vdW-DF2 gives zincblende indium monoantimonide in F-43m (remark: without LO-TO splitting) a highest-frequency Γ mode without LO–TO splitting of 147 cm-1. Experiment gives InSb (F-43m) a highest zone-centre phonon of 179.6 cm⁻¹ (zincblende, 300 K, polarized micro-Raman).
HSE06 hybrid DFT gives trigonal bismuth tellurium iodide in P3m1 (remark: without LO-TO splitting) a highest-frequency Γ mode without LO–TO splitting of 153 cm-1. In the lab, it shows a highest zone-centre phonon of 150 cm⁻¹ (trigonal layered ambient-pressure phase, single crystal, polarised Raman spectroscopy).